Compound, Space group, System, Theory, Remark, Result, measured
TiTaB2, R-3m, -, MACE-MPA-0 (machine-learned potential), -, lowest optical phonon at the zone centre (negative if imaginary) 205.9 cm⁻¹, -
ordered Cd₀.₅Zn₀.₅S₀.₅Se₀.₅, Pmm2, "+2% biaxial strain in the (010) plane, other dimensions held", HSE06@PBE, -, calculated smallest direct gap 1.665 eV, "Cd0.5Zn0.5S0.5Se0.5 (wurtzite, P63mc): band gap = 2.43 eV (film, 300 K, optical transmission)"
ordered Hf₀.₅Zr₀.₅CuSi₂, P4mm, +1% biaxial strain in the (001) plane, DFT-PBE, -, volume 16 Å³ per atom, -
CsCl-type ZnRh, -, -, WC, -, density of states within about 0.2 eV of the Fermi level 0.775 states/eV per atom; mean Fermi velocity 4.752 10⁵ m/s, -
ordered Ba₀.₅Sr₀.₅TiO₃, Cm, -, MACE-MPA-0+D3(BJ) (machine-learned potential), without LO-TO splitting, top optical phonon 751 cm⁻¹, -
K₃CrF₆, Fm-3m, -, DFT-PBEsol, -, energy of formation -2.8 eV per atom, K3CrF6 (phase not stated): formation enthalpy = -2977 kJ/mol
CuAlAsCl, R3m, +2.4% biaxial strain in the (0001) plane, PBEsol+U, -, "hole mass (harmonic mean over directions) 0.288 m_e; energy relative to the unstrained cell 8.663 meV/atom; mean in-plane stress, positive in tension 2.689 GPa", -
NaCoGe₂O₆, C222, -, DFT (r2SCAN), -, largest spin moment on one atom 2.990 μB, -
rock salt ThC, -, -, MACE-MPA-0 (machine-learned potential), -, shear modulus (Hill average) 64.72 GPa; Young's modulus (Hill average) 167.9 GPa; elastic constant C11 224.7 GPa; elastic constant C12 94.29 GPa; elastic constant C44 64.40 GPa; Poisson's ratio (Hill average) 0.297, -
GdGaOSe₂, Pca2₁, -, PBE+U, -, volume 21 Å³ per atom, -
ordered In₀.₇₅Ga₀.₂₅As, R3m, -, DFT (LDA), -, volume 26 Å³ per atom, -
β-quartz SiO₂, -, -, GLLB-SC, -, calculated band gap 9.6 eV, SiO2 (phase not stated): band gap = 9.0 eV (300 K)
LiSbSe₂, Cm, -, MACE-MPA-0+D3(BJ) (machine-learned potential), -, volume 23 Å³ per atom, -
half-Heusler ZrCoBi, -, -, WC, -, hole mass (harmonic mean over directions) 1.204 m_e, -
TiSn₃S₄Se₄, P3m1, "+2% uniaxial strain along [0001], other dimensions held", DFT (LDA), doubtful: the gap is so narrow that the bands may be crossed or inverted, calculated smallest direct gap 0.243 eV, -
orthorhombic TiPd martensite, -, -, DFT-PBE, -, calculated band gap 0.0 eV, -
SbNiO3, P4mm, on the lattice of SbMnO3, rev-vdW-DF2, -, mean distance to the nearest neighbour 1.987 Å; mean distance from the Ni site to its 5 nearest neighbours 1.912 Å, -
MgLaAlO₄, I4mm, -, DFT-PBE, -, hole mass (harmonic mean over directions) 1.771 m_e, -
SnBiSbTe₄, -, 2D sheet, DFT-PBEsol, -, lattice constant a 4.330 Å; mean distance to the nearest neighbour 3.059 Å; height between the outermost atoms 11.10 Å; shortest distance from Bi to its first shell of neighbours 3.035 Å; longest distance from Bi to its first shell of neighbours 3.237 Å, -
Ti₈C₅, R-3m, -, WC, -, calculated band gap 0.0 eV, -
ordered Ga₀.₅Al₀.₅Sb, P3m1, -, PET-MAD-S 1.6 (machine-learned potential), -, volume 29 Å³ per atom, -
PtNi₅, Cmmm, no spin, DFT-PBE, "doubtful: the average over energy may be far from the value at the Fermi level itself, and can even change the other way", density of states within about 0.4 eV of the Fermi level 2.045 states/eV per atom, -
ordered PbGe₀.₅Si₀.₅O₄, Cmm2, "+1.5% biaxial strain in the (010) plane, other dimensions held", DFT (LDA), -, calculated band gap 0.0 eV, -
TiSn₂S₅Se, P3m1, +1.5% uniaxial strain along [0001], DFT (LDA), -, "energy relative to the unstrained cell 0.468 meV/atom; uniaxial stress, positive in tension 0.450 GPa", -
hexagonal VSi₂, -, -, DFT (r2SCAN), -, density of states within about 0.2 eV of the Fermi level 0.543 states/eV per atom, -
ordered InAl₀.₅Ga₀.₅O₃, Cm, -4.5% biaxial strain in the (100) plane, RPBE, -, volume 13 Å³ per atom, -
Fe₂OSe, P4/mmm, -, r2SCAN+rVV10, not the ground state; doubtful, energy of formation -0.7 eV per atom, -
Na4Ag4SeSTe2, I4mm, +3.6% biaxial strain in the (001) plane, PET-OMat-S+D3(BJ) (machine-learned potential), -, "energy relative to the unstrained cell 9.764 meV/atom; mean in-plane stress, positive in tension 1.775 GPa", -
ordered Sn₀.₅Si₀.₅C, P3m1, "+2.4% biaxial strain in the (0001) plane, other dimensions held", hybrid DFT (HSE06), -, calculated smallest direct gap 2.522 eV, -
CoAg₃, Pmm2, -3% uniaxial strain along [100], DFT-PBEsol, -, "density of states within about 0.2 eV of the Fermi level 0.942 states/eV per atom; spin polarisation near the Fermi level -66.64 %; largest spin moment on one atom 1.720 μB; energy relative to the unstrained cell 8.050 meV/atom; uniaxial stress, positive in tension -6.227 GPa", -
LaCaBi, I4/mmm, -, SevenNet-0 (machine-learned potential), -, elastic constant C44 12.59 GPa; Poisson's ratio (Hill average) 0.330; longitudinal speed of sound in a polycrystal 2.780 km/s; transverse speed of sound in a polycrystal 1.402 km/s; elastic Debye temperature 145.0 K, -
Y₂GaSn₂As, Amm2, -, PET-OMAD-S (machine-learned potential), -, energy of formation -0.7 eV per atom, -